Computed values

With DFT-LDA, we obtain for TiWAl2 [P3m1] a density of states within about 0.4 eV of the Fermi level of 0.868 states/eV per atom.
With DFT (PBEsol), we obtain for FeNaO₂ [R3̄m, no. 166] a density of states within about 0.2 eV of the Fermi level of 0.801 states/eV per atom, a mean Fermi velocity of 0.524 10⁵ m/s, a spin polarisation near the Fermi level of -100 % and a largest spin moment on one atom of 0.933 μB. In experiments on FeNaO2 (β, Pna21), the ordered moment is 4.2 μB (for Fe, 290 K).
With PET-OMAD-S (machine-learned potential), we obtain for delafossite RhCuO₂ ([11̄00] axis strained uniaxially by +1.6%) a volume of 11.6 Å³ per atom. As measured, unstrained RhCuO2 (R-3m) has a volume of 11.71 Å³/atom (diffraction).
With DFT (PBE), we obtain for Hf2ZrTiO8 [C2/m] (-0.75% biaxial strain in the (001) plane) an energy relative to the unstrained cell of 1.413 meV/atom and a mean in-plane stress, positive in tension of -2.289 GPa.
With PET-MAD-S 1.6 (machine-learned potential), we obtain for AlBSb₂ [R3m, no. 160] (under biaxial strain of +0.75% in the (0001) plane) an energy relative to the unstrained cell of 1.068 meV/atom and a mean in-plane stress, positive in tension of 0.958 GPa.
With PBE0@PBE, we obtain for rhombohedral In₂O₃ (under 2 GPa pressure) a calculated band gap of 3.42 eV. When In2O3 (rhombohedral (corundum-type), from the matched diffraction card and hexagonal indexing, R-3c) at ambient pressure is measured, the optical gap is 3.08 eV (powder, UV-visible absorption).
With GLLB-SC, we obtain for InSc₂N₃ [Immm, no. 71] a mean electron mass of 0.51 electron masses.
With MACE-MPA-0 (machine-learned potential), we obtain for SnSiO4 [P-3m1] a shear modulus (Hill average) of 14.28 GPa, a Young's modulus (Hill average) of 40.69 GPa, an elastic constant C11 of 114.9 GPa, an elastic constant C12 of 62.88 GPa, an elastic constant C13 of 69.98 GPa and an elastic constant C33 of 208.4 GPa.